DFT results

## half-Heusler LiZnAs [F-43m], +2% uniaxial strain along [110]
hybrid DFT (HSE06) results
theoretical band gap: 1.5 eV
experiment: unstrained LiZnAs (F-43m): band gap 1.51 eV

## TeO2 [Fdd2], +2% uniaxial strain along [010], other dimensions held
hybrid DFT (HSE06) results
remark: doubtful: two programs disagree under PBEsol
theoretical band gap: 4.4 eV
experiment: unstrained TeO2 (P41212): band gap 3.58 eV (powder, 295 K, diffuse reflectance)

## HfV2O [#65]
hybrid DFT (HSE06) results
remark: doubtful: it relaxed to a cell whose proportions differ from the given one's by over 8%
theoretical band gap: 0.0 eV

## CeSnO4 [P4/mmm], -4.5% biaxial strain in the (001) plane
HISS results
theoretical band gap: 2.9 eV

## CuAu-type NbIr, +1.6% equibiaxial strain in (110), other strain components zero
hybrid DFT (HSE06) results
theoretical band gap: 0.0 eV
experiment: unstrained NbIr (phase not stated): band gap 0 eV (a metal, no gap)

## ZrSn5N8 [#166]
MS1 results
theoretical band gap: 0.7 eV

## CdO [#62], lattice fixed to that of HgO
r²SCAN+D3(BJ)+SOC results
remark: doubtful: the gap is so narrow that the bands may be crossed or inverted
theoretical band gap: 0.0 eV
experiment: unstrained CdO (Fm-3m): optical gap 2.3 eV

## PbCdBr2I2 [#12], +1.12% shear, axes [010] and [001]
HISS results
theoretical band gap: 3.8 eV

## ordered Mg0.75Hg0.25Se [#215], (111) in-plane biaxial strain of +2.4%
hybrid DFT (HSE06) results
theoretical band gap: 2.0 eV

## Cu2Sb-type MnAlGe [#129]
HSE12 results
theoretical band gap: 0.0 eV
experiment: band gap 0 eV (metallic, no gap)

## rhombohedral Al4C3, (11-20) in-plane biaxial strain of -0.75%
DFT (r2SCAN) results
theoretical band gap: 1.6 eV
experiment: unstrained Al4C3 (R-3m): band gap 2.0 eV (approximate value)

## ZnSF [#5]
hybrid DFT (HSE06) results
theoretical band gap: 3.5 eV

## CaGeF6 [#148]
DFT (PBEsol) results
theoretical band gap: 6.4 eV

## Ti2N2O [#139]
MN15 results
theoretical band gap: 3.4 eV

## Ca2MnO3 [#71]
r²SCAN+rVV10 results
theoretical band gap: 0.0 eV

## Ti3Mo2Si2C7 [#160], (0001) in-plane biaxial strain of -0.75%
HSE12 results
theoretical band gap: 0.0 eV

## Ag2CdSe4 [I41/a], at 2 GPa
DFT-LDA results
remark: doubtful: the cell's symmetry or starting geometry may have kept it from a lower structure
theoretical band gap: 0.0 eV

## TaW3Mo3Al [#146], lattice fixed to that of TaNb3Mo3Al
hybrid DFT (HSE06) results
theoretical band gap: 0.0 eV

## LiAlSe2 [#140]
optB88-vdW results
theoretical band gap: 2.2 eV
experiment: LiAlSe2 (Pna21): band gap 3.6 eV (powder, optical band gap)

## Nb7V [#139]
HSEsol results
theoretical band gap: 0.0 eV

## TiSi2C3 [#156], under 5 GPa pressure
hybrid DFT (HSE06) results
theoretical band gap: 2.0 eV

## CsRb2TaPo4 [#121]
v2-sregTM results
theoretical band gap: 1.2 eV

## ordered LiGaS1.5Se0.5 [#5]
HISS results
theoretical band gap: 4.5 eV

## Zr3NiO [Cmcm], -0.75% biaxial strain in the (010) plane
DFT (PBEsol) results
theoretical band gap: 0.0 eV